First-principles data

Q: What does PBE give for cubic Tl₃TaSe₄ (I4̄3m) (remark: without LO-TO splitting)?
A: The highest Γ-point phonon frequency is 265 cm^-1.

Q: What does MACE-MPA-0 (machine-learned potential) give for a freestanding sheet of InGaS₂ (-1% equibiaxial in-plane strain) (remark: without LO-TO splitting)?
A: The highest Γ-point phonon frequency is 307 cm^-1.

Q: What does PBE give for HfSnSi2O8 (I-4m2) (-1.2% biaxial strain in the (001) plane) (remark: without LO-TO splitting)?
A: The highest Γ-point phonon frequency is 986 cm^-1.

Task: estimate the PET-OMAD-S+D3(BJ) (machine-learned potential) result for Zn4SeTe3 (Pmm2) (remark: without LO-TO splitting).
Answer: highest Γ-point phonon frequency 220 cm^-1

Task: estimate the LDA result for tetragonal AlZn (P4/mmm) (remark: without LO-TO splitting).
Answer: highest Γ-point phonon frequency 197 cm^-1

Q: What does PBE give for trigonal LiBSe₂ (P3m1) ((0001) plane strained biaxially by +3%) (remark: without LO-TO splitting)?
A: The highest Γ-point phonon frequency is 742 cm^-1.

Q: What does PBE give for trigonal HgZn₃S₄ (P3m1) ((0001) plane strained biaxially by +0.75%) (remark: without LO-TO splitting)?
A: The highest Γ-point phonon frequency is 319 cm^-1.

Q: What does GFN1-xTB (tight binding) give for rhombohedral SiC (R3̄m) (-1.6% [112̄0] uniaxial strain) (remark: without LO-TO splitting)?
A: The highest Γ-point phonon frequency is 841 cm^-1.
In the lab, unstrained SiC (3-layer polytype, F-43m) shows a highest zone-centre phonon of 795 cm⁻¹ (Raman).

Task: estimate the Stillinger-Weber (force field) result for a freestanding sheet of MoSSe (remark: without LO-TO splitting).
Answer: highest Γ-point phonon frequency 480 cm^-1

Q: What does PBE give for trigonal Sn₃STe₂ (P3̄m1) (+1% [0001] uniaxial strain) (remark: without LO-TO splitting)?
A: The highest Γ-point phonon frequency is 171 cm^-1.

Q: What does PBE give for Na4AuCuP2 (C2/m) (remark: without LO-TO splitting)?
A: The highest Γ-point phonon frequency is 339 cm^-1.

Task: estimate the PET-OMat-S (machine-learned potential) result for CdGeNAs (P3m1) (remark: without LO-TO splitting).
Answer: highest Γ-point phonon frequency 657 cm^-1